According to r²SCAN, C14 Fe2Sc (-3% biaxial strain in the (10-10) plane) has a magnetization M of 1.0 Bohr magnetons per atom. Experimentally, unstrained Fe2Sc (P63/mmc) has a net moment of 0.967 μB/atom (at 4.2 K, by magnetometry). At the LDA level, Cr2SiO4 [Fddd, no. 70] (-1.5% uniaxial strain along [001]) shows a magnetization M of 0.0 Bohr magnetons per atom.